Calculated properties

At the PET-OMat-S (machine-learned potential) level, Cu2CdSnS2Te2 (Fmm2) (at 1 GPa) shows a V/N of 25.6 Å^3/atom.
According to PET-MAD-S 1.6 (machine-learned potential), CsAuF₆ (cesium hexafluoroaurate) (#166) (ε_biax = +0.5% in the (0001) plane) has a V/N of 18.8 Å^3/atom.
At the r²SCAN level, AsLiRhSc (#216) shows a V/N of 14.7 Å^3/atom.
At the r²SCAN level, BaMgSr (#216) shows a V/N of 53.0 Å^3/atom.
At the HSE06 level, ordered ScTe₀.₅S₀.₅ (#160) (ε_biax = -1% in the (11-20) plane) shows a V/N of 20.5 Å^3/atom.
According to vdW-DF3-opt2, LaSe2 (Immm) (+2.25% biaxial strain in the (010) plane) has a V/N of 29.8 Å^3/atom.
According to SevenNet-0 (machine-learned potential), LaLuCu2O2Te2 (P4mm) has a V/N of 19.5 Å^3/atom.
At the SCAN+rVV10 level, Mg2ZnCdTe4 (I-4) shows a V/N of 32.2 Å^3/atom.
According to PBEsol, NaAsS2 (C2/c) has a V/N of 21.7 Å^3/atom. In experiments on NaAsS2 (P21/c), the volume is 23.00 Å³/atom (diffraction).
At the HSE06 level, CuHfSc₂ (#123) (+0.5% [001] uniaxial strain) shows a V/N of 20.6 Å^3/atom.
According to PBEsol, BeAg2GeSe4 (I-4) has a V/N of 22.4 Å^3/atom.
At the optPBE-vdW level, HfSn₂ (#63) (ε_biax = -0.75% in the (001) plane) shows a V/N of 23.2 Å^3/atom.